Computed values

r2SCAN+rVV10 gives a copper atom occupying a nickel lattice site in TiRh2Ni (space group P4/mmm) (1 in 8) a substitutional energy of 0.2 eV.
optB86b-vdW gives Ca4Cu (space group P-42_1c) a density of states within about 0.4 eV of the Fermi energy of 0.984 states/eV per atom.
DFT-LDA gives Ti3Nb2CN4 (space group C2/m) a density of states within about 0.4 eV of the Fermi energy of 0.410 states/eV per atom.
r2SCAN meta-GGA gives a bromine atom occupying a sulfur lattice site (site 1 of 2) in Cd4S3Se (space group P-4m2) (1 in 12) a calculated largest energy gap near the Fermi level of 1.303 eV and a calculated E_LUMO − E_HOMO of 0.000 eV.
TM predicts that a neutral lanthanum-site vacancy in LaZrTaN3 (space group P2_1/m) (24-atom cell) has a density of states within about 0.4 eV of the Fermi energy of 0.347 states/eV per atom.
r2SCAN meta-GGA predicts that an arsenic atom occupying a magnesium lattice site in antifluorite Mg2Ge (1 in 32) has an a-axis length of 6.368 angstrom, an average bond length at the dopant site (4 nearest neighbors) of 2.776 angstrom and a ΔV/V (per-atom volumes) of 0.077 %.
DFT (PBEsol) predicts that Cd3Zn2S5(100) surface (space group C2) (17.9 Å film) has an E_vac − E_VBM of 6.0 eV.
PET-OMAD-S (machine-learned potential) gives Si8C2Sn5Ge (space group Amm2) a θ_D from elastic constants of 343.6 K.
r2SCAN meta-GGA predicts that a neutral P vacancy (next to 2 Al and 2 Ga) in InGa2Al2P5 (space group I-4m2) (30-atom cell, from the pure elements) has a defect formation energy of 4.3 eV.
HSE06 hybrid DFT gives CaSiN2(110) surface (space group I-42d) (3.7 Å film) a surface formation energy of 1.6 J m-2.
HISS gives SrNi2P2(100) surface (space group I4/mmm) (7.8 Å film) a work function φ of 3.5 eV.
HISS predicts that Pb3SnSe4(100) surface (space group I4/mmm) (15.2 Å film) has a calculated E_g of 0.8 eV.
DFT (PBEsol) gives YRh2B2C (space group Fmmm) a bulk modulus K of 219 GPa.
r2SCAN meta-GGA predicts that BaSi (space group Pnma) has an a-axis length of 9.405 angstrom, a cell parameter along the b axis of 4.135 angstrom and a unit-cell edge length c of 6.437 angstrom.
EAM (force field) gives Ti12CuNi3 (space group I4/mmm) a volume of 16 Å^3/atom.
DFT (PBEsol) predicts that an arsenic atom occupying a silicon lattice site in Hf3Si2 (space group P4/mbm) (1 in 12) has a density of states within about 0.4 eV of the Fermi energy of 0.642 states/eV per atom.
DFT-LDA gives a neutral aluminum-site vacancy in Sc4Ag2ZnAl (space group R-3m) (32-atom cell, from the pure elements) (remark: doubtful: it includes the strain energy of another functional's geometry) a defect formation energy of 2.1 eV.
DFT (PBEsol) gives Fe2Ir(001) surface (space group Cmcm) (10.1 Å film) (remark: not the ground state; doubtful) a surface formation energy of 2.7 J m-2.
r2SCAN+D3(BJ)-ATM predicts that a chlorine atom occupying a tellurium lattice site in In4BiTe2 (space group I4_1/amd) (1 in 8) has a substitutional energy of -0.9 eV.
MACE-MPA-0 (machine-learned potential) gives a neutral Bi vacancy in YbBi2O4I (space group P4/mmm) (32-atom cell, from the pure elements) a defect formation energy of 6.7 eV.
DFT-LDA predicts that Rb2TeSe2 (space group Cmc2_1) (remark: doubtful: it includes the strain energy of another functional's geometry) has a formation energy of -0.9 eV atom⁻¹.
rMS-RPBEl predicts that Sc3As2 (space group Pnma) has a density of states within about 0.4 eV of the Fermi energy of 0.732 states/eV per atom.
HSE06 hybrid DFT predicts that the (010) surface of Zr2Ti3C5 (space group Immm) (8.9 Å film) has a work function φ of 4.2 eV.
PET-OMat-S+D3(BJ) (machine-learned potential) predicts that Pb substituting for Ca in CaF2 (space group Fm-3m) (1 in 16) has a substitutional energy of 5.0 eV.
DFT-LDA predicts that the (100) surface of WRhNi6 (space group I4/mmm) (9.1 Å film) (remark: doubtful) has a work function φ of 4.9 eV.
HISS predicts that Sc5NO5(100) surface (space group C2/m) (14.0 Å film) has a density of states within about 0.2 eV of the Fermi energy of 0.155 states/eV per atom.
DFT (PBEsol) predicts that Sn5GeSe6 (space group C2/m) has a calculated E_g of 0.0 eV.
HSE06 hybrid DFT predicts that a calcium atom occupying a copper lattice site in Cu2ZnI4 (space group I-42m) (1 in 10) has a calculated largest energy gap near the Fermi level of 2.788 eV and a calculated E_LUMO − E_HOMO of 0.000 eV. When Cu2ZnI4 (I-42m) is measured, the band gap is 3.1 eV (film, optical absorption).
r2SCAN meta-GGA gives a neutral cobalt-on-iridium antisite defect in TaIrCoAl (space group R3m) (32-atom cell) a total magnetization of the cell of 0.000 Bohr magnetons and a largest local magnetic moment (spin contribution) of 1.654 Bohr magnetons.
DFT (PBEsol) gives HfZrTi2N4(110) surface (space group P4mm) (4.4 Å film) a surface formation energy of 1.6 J m-2.
r2SCAN meta-GGA gives a vanadium atom occupying a molybdenum lattice site in double perovskite Ba2CoMoO6 (1 in 4) an a-axis length of 8.020 angstrom, an average bond length at the dopant site (6 nearest neighbors) of 1.929 angstrom and a ΔV/V (per-atom volumes) of -1.369 %.
r2SCAN meta-GGA predicts that the (001) surface of Cr2As (space group P4/nmm) (6.2 Å film) has a surface formation energy of 0.9 J m-2.